Simulation summary

With DFT (PBEsol), we obtain for a (11-20)-oriented PbCdSeTe surface (#160) (film thickness 8.5 Å) an E_vac − E_CBM of 3.78 eV.
Calculations on RePtS2Te2 (#44) with DFT (PBEsol) yield a unit cell dimension a of 6.901 Å, a unit-cell parameter b of 7.596 Å, a unit cell dimension c of 10.57 Å, a density ρ of 8.400 g cm⁻³, a mean nearest-neighbor separation of 2.457 Å and a separation of the closest pair of atoms of 2.321 Å.
With DFT (PBE), we obtain for a (100)-oriented TiMoN surface (#119) (film thickness 4.2 Å) a work function Φ of 3.70 eV.
With PBEsol+D3, we obtain for an atomically thin sheet of BiSbTe3 (#160) (1-layer) a valence band maximum below the vacuum level of 5.15 eV.
With PBE+D4, we obtain for the (100) surface of Ga5P3As2 (I-4m2) (4.0 Å film) a valence band maximum below the vacuum level of 5.35 eV.
With WC, we obtain for a (11-20)-oriented GaInO3 surface (#161) (film thickness 10.5 Å) a valence band maximum below the vacuum level of 6.92 eV.
Calculations on As substituting for S in a sheet of Ge4Se3S (1 in 4) with DFT (PBE) yield a unit cell dimension a of 7.819 Å, a unit-cell parameter b of 8.487 Å, a thickness between the outermost atoms of 2.863 Å, an average nearest-neighbor distance at the 3-coordinate dopant site of 2.569 Å and a relative change in area per atom of -1.207 %.
Calculations on a (11-20)-oriented HfZrCN surface (#160) (film thickness 9.8 Å) with r2SCAN meta-GGA yield a N(E) within ~0.2 eV of E_F of 0.342 states/eV per atom.
Calculations on ScInN2 (#166) with DFT (PBE) yield a volume of 12.3 Å³ per atom.
Calculations on a (10-10)-oriented VMoN2 surface (#194) (film thickness 9.7 Å) with PET-OMat-S (machine-learned potential) yield a surface energy of 2.24 J m-2.
With DFT (PBEsol), we obtain for β-Li3PO4 (#31) a volume of 9.6 Å³ per atom. In experiments on Li3PO4 (Pmn21), the volume is 9.72 Å³/atom (diffraction).
Calculations on a neutral indium-site vacancy (site 1 of 3) in In3Al2P3As2 (#8) (30 atoms per supercell, pure elements as reference) with r2SCAN meta-GGA yield an E_f of 4.37 eV.
Calculations on the neutral barium self-interstitial in Ba2TiNbO6 (#123) (30-atom simulation cell) with revPBE yield a N(E) within ~0.4 eV of E_F of 0.230 states/eV per atom.
With DFT (PBEsol), we obtain for Au3Ag (#12) a unit cell dimension a of 9.534 Å, a unit-cell parameter b of 2.877 Å, a unit cell dimension c of 5.000 Å, a density ρ of 17.17 g cm⁻³, a mean nearest-neighbor separation of 2.870 Å and a cell angle beta (conventional cell) of 99.72 deg.
Calculations on a neutral niobium-site vacancy in NbMoN2 (#187) (48 atoms per supercell, pure elements as reference) with r²SCAN+D3(BJ) yield an E_f of 0.58 eV.
With r²SCAN+rVV10, we obtain for the (001) surface of MnP-type NiSi (Pnma) (8.5 Å film) a N(E) within ~0.2 eV of E_F of 0.506 states/eV per atom.